First-principles data

Task: estimate the PET-OMat-S (machine-learned potential) result for a sheet of FeBr2 (remark: without LO-TO splitting).
Answer: ω_max(Γ) 222 cm-1

Q: What does SevenNet-0 (machine-learned potential) give for NbRu (P4/mmm) (-0.5% uniaxial strain along [110]) (remark: without LO-TO splitting)?
A: The ω_max(Γ) is 54 cm-1.

Q: What does WC give for rutile TiO2 (P42/mnm) ((001) plane strained biaxially by +2.25%, remaining dimensions unchanged) (remark: without LO-TO splitting)?
A: The ω_max(Γ) is 747 cm-1.
When unstrained TiO2 (rutile, P42/mnm) is measured, the highest zone-centre phonon is 826 cm⁻¹ (Raman-active B2g mode).

Q: What does PBE+D3 give for beta-HgS (F-43m) (remark: without LO-TO splitting)?
A: The ω_max(Γ) is 176 cm-1.
In experiments on HgS (F-43m), the highest zone-centre phonon is 177 cm⁻¹ (film, optical spectra).

Q: What does DFT-PBE give for NaCl-type YAs (under an applied pressure of 3 GPa) (remark: without LO-TO splitting)?
A: The ω_max(Γ) is 192 cm-1.

Q: What does DFT-PBEsol give for a two-dimensional (2D) nanosheet of SnSeTe (remark: without LO-TO splitting)?
A: The ω_max(Γ) is 217 cm-1.

Q: What does SevenNet-l3i5 (machine-learned potential) give for Na2PdBr3Cl (Amm2) (remark: without LO-TO splitting)?
A: The ω_max(Γ) is 294 cm-1.

Task: estimate the SevenNet-l3i5 (machine-learned potential) result for LiNbO3-type MnSnO3 (remark: without LO-TO splitting).
Answer: ω_max(Γ) 627 cm-1

Q: What does DFT-r2SCAN give for the gallium scandium oxide GaScO3 (R-3c) (at the lattice parameters of InScO3) (remark: without LO-TO splitting)?
A: The ω_max(Γ) is 615 cm-1.

Task: estimate the DFT-PBEsol result for W3MoO12 (Pmm2) (+1.6% biaxial strain in the (001) plane) (remark: without LO-TO splitting).
Answer: ω_max(Γ) 967 cm-1

Task: estimate the DFT-PBE result for Al3P2As (I-4m2) (remark: without LO-TO splitting).
Answer: ω_max(Γ) 434 cm-1

Q: What does PET-OMat-S (machine-learned potential) give for intermetallic PdFe2 (Immm) (remark: doubtful: it relaxed to a cell whose proportions differ from the given one's by over 8%; without LO-TO splitting)?
A: The ω_max(Γ) is 257 cm-1.

Q: What does DFT-PBEsol give for BeCdNCl (P3m1) (under an applied pressure of 5 GPa) (remark: without LO-TO splitting)?
A: The ω_max(Γ) is 1138 cm-1.

Task: estimate the PBEsol+D3 result for CsCdI2Br (Pmmm) (+2.4% axial strain in the [010] direction) (remark: without LO-TO splitting).
Answer: ω_max(Γ) 137 cm-1

Task: estimate the DFT-PBEsol result for In2GaAsSb2 (Imm2) ((010) in-plane biaxial strain of +2.4%) (remark: without LO-TO splitting).
Answer: ω_max(Γ) 209 cm-1

Task: estimate the PET-OMat-S (machine-learned potential) result for Cd2SeTe (P3m1) ((0001) in-plane biaxial strain of +3%) (remark: without LO-TO splitting).
Answer: ω_max(Γ) 159 cm-1

Q: What does GFN1-xTB (tight binding) give for B1 TiC (remark: without LO-TO splitting)?
A: The ω_max(Γ) is 379 cm-1.

Task: estimate the DFT-PBEsol result for CdMg3S3Te (P3m1) (remark: without LO-TO splitting).
Answer: ω_max(Γ) 372 cm-1

Task: estimate the SevenNet-l3i5 (machine-learned potential) result for SrPbRu2O6 (I-42m) (remark: without LO-TO splitting).
Answer: ω_max(Γ) 549 cm-1

Q: What does DFT-PBE give for a two-dimensional (2D) nanosheet of iron telluride FeTe (remark: without LO-TO splitting)?
A: The ω_max(Γ) is 275 cm-1.

Task: estimate the MACE-MPA-0 (machine-learned potential) result for AuZn2SbO4 (P2/m) (remark: without LO-TO splitting).
Answer: ω_max(Γ) 451 cm-1

Q: What does SevenNet-0 (machine-learned potential) give for Nb2VW3 (Cmmm) (remark: without LO-TO splitting)?
A: The ω_max(Γ) is 222 cm-1.

Task: estimate the SevenNet-l3i5 (machine-learned potential) result for wurtzite InP (-1.6% axial strain in the [1-100] direction) (remark: without LO-TO splitting).
Answer: ω_max(Γ) 334 cm-1
In the lab, unstrained InP (zinc blende, F-43m) shows a highest zone-centre phonon of 302 cm⁻¹ (confocal micro-Raman).

Task: estimate the DFT-PBEsol result for PbSiC2 (R3m) (remark: without LO-TO splitting).
Answer: ω_max(Γ) 807 cm-1

Q: What does Stillinger-Weber (force field) give for the cadmium mercury zinc sulfide CdHgZn2S4 (P3m1) ((10-10) in-plane biaxial strain of -1%) (remark: without LO-TO splitting)?
A: The ω_max(Γ) is 458 cm-1.

Task: estimate the SevenNet-l3i5 (machine-learned potential) result for intermetallic AuCu9Sn2 (P3m1) (remark: without LO-TO splitting).
Answer: ω_max(Γ) 267 cm-1

Q: What does DFT-PBEsol give for Al4AsP3 (P-43m) ((111) in-plane biaxial strain of +0.75%) (remark: without LO-TO splitting)?
A: The ω_max(Γ) is 420 cm-1.

Q: What does SevenNet-0 (machine-learned potential) give for PtNi2Si6 (P-3m1) (remark: without LO-TO splitting)?
A: The ω_max(Γ) is 362 cm-1.

Q: What does PBE+D3(BJ) give for zinc-blende AlP (F-43m) ((001) plane strained biaxially by +1.6%, remaining dimensions unchanged) (remark: without LO-TO splitting)?
A: The ω_max(Γ) is 431 cm-1.
In the lab, unstrained AlP (sphalerite, F-43m) shows a zone-centre TO phonon of 439 cm⁻¹ (298 K).

Q: What does MACE-MPA-0 (machine-learned potential) give for InAlPAs (R3m) (+4.5% shear strain between [1-100] and [0001]) (remark: without LO-TO splitting)?
A: The ω_max(Γ) is 366 cm-1.

Q: What does DFT-PBEsol give for In2AlP2As (I-4m2) (remark: without LO-TO splitting)?
A: The ω_max(Γ) is 395 cm-1.

Task: estimate the DFT-PBE result for SnGeO4 (P21/c) (remark: without LO-TO splitting).
Answer: ω_max(Γ) 657 cm-1